Nb4CuAl (space group I422, #97)
functional: PBEsol
density of electronic states g(E) within roughly 0.2 eV on either side of the Fermi level: 0.881 states/eV per atom
G_VRH: 81.36 GPa
Hill Young's modulus E_H: 211.7 GPa
elastic stiffness constant C11: 256.5 GPa
elastic stiffness constant C12: 146.1 GPa
elastic stiffness constant C13: 131.1 GPa

YPd2Ge2 (space group I4/mmm, #139)
functional: PET-OMat-S (machine-learned potential)
remark: without LO-TO splitting
highest optical phonon frequency at Γ: 256 cm⁻¹

NiAs-type TiAs (space group P63/mmc, #194), at a pressure of 2 GPa
functional: PBEsol
density of electronic states g(E) within roughly 0.2 eV on either side of the Fermi level: 0.783 states/eV per atom
mean Fermi velocity ⟨v_F⟩: 3.081 10⁵ m/s
direction-averaged ω_p: 3.488 eV
Drude plasma frequency for light polarized in the basal plane: 3.056 eV
intraband plasma energy for polarisation parallel to the c axis: 4.222 eV
direction-averaged resistivity scaling figure of merit (ρ_0λ): 12.95 10⁻¹⁶ Ω m²

chalcopyrite MgSiN2, (001) biaxial strain, ε_∥ = +3%, ε_⊥ = 0
functional: DD-RSH-CAM
calculated direct gap E_g,dir: 5.811 eV
lab value: MgSiN2 (Pna21): smallest direct gap = 6.35 eV (film, optical transmittance)

MgCuP (space group P4/nmm)
functional: LDA
volume per atom: 14 Å³ per atom

RaBaSe2 (space group R-3m, #166)
functional: r²SCAN
density ρ: 5.636 g/cm³
average nearest-neighbour interatomic distance: 3.357 Å
length of lattice vector a: 4.769 Å
lattice parameter c: 23.39 Å
average Ba-site bond length (6 nearest neighbors): 3.340 Å

1T-PdSe2, at a pressure of 5 GPa
functional: HSE06
volume per atom: 19 Å³ per atom
lab value: PdSe2 (Pbca) at ambient pressure: volume = 21.20 Å³/atom (diffraction)

GaAl3P2Sb2 (space group R3m, #160)
functional: GAM
volume per atom: 26 Å³ per atom

AlBAsSb (space group R3m, #160)
functional: r²SCAN
remark: doubtful: the cell's symmetry or starting geometry may have kept it from a lower structure
length of lattice vector a: 3.870 Å
lattice parameter c: 19.67 Å
density ρ: 4.577 g/cm³
average nearest-neighbour interatomic distance: 2.331 Å
shortest Sb–neighbor distance in the first coordination shell: 2.278 Å
maximum first-shell bond length around antimony: 2.540 Å

B5P3AsSb (space group R3m)
functional: PBEsol
remark: doubtful: the gap is so narrow that the bands may be crossed or inverted
calculated band-gap energy: 0.1 eV

SrBrCl (space group F-43m, #216)
functional: HSE06
calculated band-gap energy: 5.8 eV

Co5Pd (space group P-3m1, #164), at a pressure of 10 GPa
functional: PBEsol+SOC
density of electronic states g(E) within roughly 0.2 eV on either side of the Fermi level: 1.096 states/eV per atom
largest on-site spin moment: 1.709 μ_B
magnitude of the largest atomic orbital magnetic moment: 0.082 μ_B

AlInN2 (space group P-4m2)
functional: r2SCAN+D3(BJ)
volume per atom: 13 Å³ per atom

ordered Sn0.125Ge0.25Si0.625 (space group Pmm2, #25), (100) in-plane biaxial strain of -1.2%
functional: GFN1-xTB (tight binding)
lowest zone-centre optic mode frequency (negative when imaginary): 40.07 cm⁻¹

Sr2Pb (space group Fm-3m, #225)
functional: PET-OMAD-S (machine-learned potential)
G_VRH: 10.83 GPa
Hill Young's modulus E_H: 27.63 GPa
elastic stiffness constant C11: 40.65 GPa
elastic stiffness constant C12: 10.42 GPa
elastic stiffness constant C44: 8.65 GPa
ν_H: 0.275

CdHgMg5S7 (space group R3m)
functional: r²SCAN
lowest zone-centre optic mode frequency (negative when imaginary): 21.38 cm⁻¹
mean electronic dielectric constant ε_∞: 4.487
direction-averaged n(0): 2.118

PbMn2O6 (space group P-31m, #162)
functional: SevenNet-l3i5 (machine-learned potential)
remark: not the ground state; without LO-TO splitting
highest optical phonon frequency at Γ: 578 cm⁻¹

TiV2Cr (space group P4/mmm, #123)
functional: rSCAN
remark: doubtful: it includes the strain energy of another functional's geometry
formation energy: 0.1 eV atom⁻¹

Sn4Te4SeS (space group P2/m)
functional: vdW-DF2
volume per atom: 34 Å³ per atom

Rb2TiBrCl5 (space group I4mm)
functional: r²SCAN
largest normal-mode wavenumber at the simulation cell's Brillouin-zone center: 330.9 cm⁻¹
ΔE_mix vs. Fm-3m Rb2TiBr6 and Fm-3m Rb2TiCl6: 2.550 meV atom⁻¹

spinel ZnGa2O4 (space group Fd-3m, #227)
functional: LDA
calculated band-gap energy: 2.5 eV

Cr2NiPtN (space group P4/mmm, #123)
functional: PBEsol
net spin moment: 0.6 Bohr magnetons per atom

TaSiTe (space group P4/nmm, #129)
functional: SCAN+rVV10
density of electronic states g(E) within roughly 0.4 eV on either side of the Fermi level: 0.413 states/eV per atom

CuPdAs (space group F-43m, #216)
functional: SOGGA
volume per atom: 16 Å³ per atom

HfNbGe2 (space group Imm2), on the lattice of HfMoGe2
functional: HSE06
calculated band-gap energy: 0.0 eV

CaLaPt4 (space group Immm)
functional: r²SCAN
density ρ: 11.93 g/cm³
average nearest-neighbour interatomic distance: 2.759 Å
length of lattice vector a: 4.360 Å
unit cell dimension b: 7.655 Å
lattice parameter c: 8.005 Å
average Pt-site bond length (10 nearest neighbors): 3.093 Å

Mg2PbSiBi4 (space group I-4, #82)
functional: HISS
volume per atom: 35 Å³ per atom

LaZrSi3 (space group P63/mmc), on the lattice of LaTaSi3
functional: v2-sregTM
calculated band-gap energy: 0.0 eV

Sc2Se2Te (space group Immm, #71)
functional: CAM-B3LYP
calculated band-gap energy: 4.1 eV

Sc2PdAuAg2 (space group Amm2)
functional: HSE06
volume per atom: 18 Å³ per atom

ordered Mg0.5Zn0.5O (space group P4/nmm, #129), +3% [100] uniaxial strain
functional: rMS-RPBEl
volume per atom: 10 Å³ per atom

Li3TaSSe3 (space group R3m, #160)
functional: DD-PBE0
calculated direct gap E_g,dir: 5.142 eV